Calculated properties

Q: What does vdW-DF3-opt1 give for Cs₂AuAs (Cmcm) ((001) biaxial strain, ε = +1.5%)?
A: The calculated lowest direct band-gap energy E_dir is 0.950 eV.

Q: What does HSE06 give for ScAl₂GaN₄ (Pmm2) (cell parameters taken from YAl₂GaN₄)?
A: The calculated lowest direct band-gap energy E_dir is 3.770 eV.

Q: What does HSE06 give for BiInF₄ (C2/c) (cell parameters taken from LuInF₄)?
A: The calculated lowest direct band-gap energy E_dir is 3.080 eV.

Q: What does HSE06 give for GeHf2C3 (P3m1)?
A: The calculated lowest direct band-gap energy E_dir is 1.396 eV.

Task: estimate the PBEsol result for Cd4HgS5 (R3m).
Answer: calculated lowest direct band-gap energy E_dir 0.501 eV

Q: What does HSE06+D3(BJ) give for ZrS2 (R-3m) (+3% biaxial strain in the (0001) plane, other dimensions held)?
A: The calculated lowest direct band-gap energy E_dir is 2.337 eV.

Task: estimate the HSE06 result for Zn2GaPN4 (I-4) (+1% biaxial strain in the (001) plane).
Answer: calculated lowest direct band-gap energy E_dir 4.354 eV, strain energy per atom 1.671 meV atom⁻¹ and mean in-plane normal stress in the tension-positive convention 2.494 GPa

Task: estimate the HSE06 result for LuZnPO (R3̄m) (under uniaxial strain of -2.4% in the [11̄00] direction).
Answer: calculated lowest direct band-gap energy E_dir 1.649 eV

Q: What does HSE06 give for AgBS₂ (I4̄2d) (-3% biaxial strain parallel to (001), zero out-of-plane strain)?
A: The calculated lowest direct band-gap energy E_dir is 2.970 eV.

Task: estimate the HSE06 result for Fr₂SbIBr₄ (I4mm).
Answer: calculated lowest direct band-gap energy E_dir 3.452 eV, direction-averaged hole mass mh (harmonic mean) 3.333 m₀, G_Hill 4.13 GPa, Young's modulus E in the Hill approximation 10.44 GPa, elastic stiffness constant C11 12.31 GPa and elastic stiffness constant C12 3.99 GPa

Q: What does evGW@r2SCAN give for InScGaY₂N₅ (Cm)?
A: The calculated lowest direct band-gap energy E_dir is 3.009 eV.

Task: estimate the DD-r2SCANH result for Ba₂ZrSnO₆ (P4/mmm).
Answer: calculated lowest direct band-gap energy E_dir 5.224 eV
Experimentally, BaZr0.5Sn0.5O3 (alloy, Pm-3m) has a band gap of 4.2 eV (UV-vis diffuse reflectance at room temperature).

Task: estimate the HSE06 result for hafnium oxide (Pbca).
Answer: calculated lowest direct band-gap energy E_dir 5.975 eV
Measurements on HfO2 (phase not stated) find a smallest direct gap of 5.9 eV.

Q: What does PBEsol give for Mg₃ZnO₄ (Imm2) (P = 12 GPa)?
A: The calculated lowest direct band-gap energy E_dir is 2.997 eV.

Task: estimate the r2SCAN0 result for SrZrN₂ (R3̄m).
Answer: calculated lowest direct band-gap energy E_dir 2.633 eV

Q: What does r2SCAN give for Li₂RaGeSe₄ (I4̄2m) (+1.6% biaxial strain parallel to (001), zero out-of-plane strain)?
A: The calculated lowest direct band-gap energy E_dir is 1.902 eV.